Calculated properties

With HSE06, we obtain for KYRuH₆ (F4̄3m, no. 216) a calculated least direct gap of 3.74 eV and a calculated band gap with spin-orbit coupling of 3.58 eV. With HSE06, we obtain for Sr2MnCrO6 (Fm-3m) a calculated least direct gap of 1.05 eV. With HSE06, we obtain for Tl₆TeO₆ (R3̄, no. 148) a calculated least direct gap of 2.56 eV, a calculated band gap with spin-orbit coupling of 2.43 eV and a calculated least direct gap with spin-orbit coupling of 2.46 eV. Experimentally, CoTa2O6 (P42/mnm) has a band gap of 3.22 eV (trirutile, powder, UV-Vis diffuse reflectance) and an optical gap of 3.22 eV (taking the gap as direct, at an unstated temperature, by diffuse reflectance, on a powder). With HSE06, we obtain for cobalt tantalate (P4₂/mnm, no. 136) a calculated least direct gap of 3.97 eV and a calculated band gap with spin-orbit coupling of 3.93 eV. Calculations on C₁₄H₂₆CdN₂O₁₂ (P1̄, no. 2) with r²SCAN+rVV10 yield a calculated least direct gap of 3.16 eV. With r²SCAN+rVV10, we obtain for Rb2HfTeS2 (Cmcm) a calculated least direct gap of 1.72 eV and a calculated band gap with spin-orbit coupling of 1.68 eV. Calculations on RaNi2S4 (P21/m) with r2SCAN yield a calculated least direct gap of 0.89 eV and a calculated band gap with spin-orbit coupling of 0.80 eV. Calculations on TlIBr₄ (C2/c, no. 15) with HSE06 yield a calculated least direct gap of 1.78 eV, a calculated band gap with spin-orbit coupling of 1.70 eV and a calculated least direct gap with spin-orbit coupling of 1.70 eV. Calculations on CaCoCl₄ (Cmcm, no. 63) with HSE06 yield a calculated least direct gap of 4.44 eV. With HSE06, we obtain for C₁₂H₃₆Cl₂P₄W (I4̄2m, no. 121) a calculated least direct gap of 2.43 eV. Calculations on KEuZnS₃ (Cmcm, no. 63) with HSE06 yield a calculated least direct gap of 1.31 eV. With HSE06, we obtain for Cs₃PrPm₂S₆ (C2/m, no. 12) (remark: 4f levels left out) a calculated least direct gap of 3.26 eV.